Simulation summary

Cr3Si-type V3Pt, at 6 GPa by TM => volume per atom 13.3 Å³/atom; vs lab value: V3Pt (Pm-3n) at ambient pressure: volume 13.95 Å³/atom (diffraction)
hexagonal Pd2Cu3In3 (space group P-62m) by rev-vdW-DF2 => electronic DOS in a window of about ±0.2 eV centered on the Fermi energy 0.234 states/eV per atom
3C-carborundum (space group F-43m) by GFN1-xTB (tight binding) => direction-averaged hole mass mh (harmonic mean) 0.725 m_e; vs lab value: hole mass 0.45 m_e (3C)
trigonal Al2BN2P (space group P3m1) by HSE06 (remark: doubtful: it includes the strain energy of another functional's geometry) => formation energy from the elements -0.76 eV atom⁻¹
orthorhombic Ta3V3N10 (space group Amm2) by r2SCAN => volume per atom 11.8 Å³/atom
beta-triberyllium dinitride by r2SCAN => direction-averaged hole mass mh (harmonic mean) 0.775 m_e
beta-oxygen, at 0.5 GPa by HSE06+D3 (remark: doubtful: the pseudopotential, basis or grid may have caused an error) => lattice constant a 3.319 Å, unit-cell parameter c 10.98 Å, ρ_calc 1.522 g/cc, volumetric strain -8.708 %; vs lab value: O2 (β, R-3m) at ambient pressure: a = 3.307, c = 11.256 Å (38 K), density 1.495 g/cm³ (crystallographic)
orthorhombic Ga5Sb3Se3 (space group Pmm2) by PET-MAD-S 1.6 (machine-learned potential) => G_Hill 21.18 GPa, VRH-averaged elastic modulus E 52.79 GPa, νH 0.246, aggregate compressional wave velocity VP 3.516 km/s, polycrystalline transverse sound velocity 2.041 km/s, θD from elastic constants 221.4 K
CdI2-type vanadium(IV) telluride, +1% uniaxial strain along [0001], other dimensions held by rev-vdW-DF2+SOC => electronic DOS in a window of about ±0.2 eV centered on the Fermi energy 0.741 states/eV per atom, maximum local spin moment 0.826 Bohr magnetons, largest absolute orbital contribution to an atom's magnetic moment 0.012 Bohr magnetons
MgHg4S5 (space group P3m1), -3% uniaxial strain along [1-100] by r2SCAN => elastic strain energy 3.140 meV per atom, applied uniaxial stress (σ > 0 for tension) -1.243 GPa
Mg2CuAlTe4 (space group I-42m) by vdW-DF => formation energy from the elements -0.67 eV atom⁻¹
SNF3 (space group Pnma), at 2 GPa by DD-PBE0 => calculated minimum direct band gap 9.261 eV
monoclinic SiCP2 (space group P21) by PBEsol => electronic DOS in a window of about ±0.4 eV centered on the Fermi energy 0.257 states/eV per atom, energy relative to the Pmn21 ordering 28.91 meV per atom
monoclinic C16H10ZnN4S4 (space group C2), +2% biaxial strain in the (010) plane by LDA => calculated minimum direct band gap 2.673 eV
tetragonal CaO2 (calcium dioxide) (space group I4/mmm), at 4 GPa by AM05 => calculated bandgap energy 2.81 eV
L12 MnPt3 (space group Pm-3m) by BLYP => bulk modulus K 168 GPa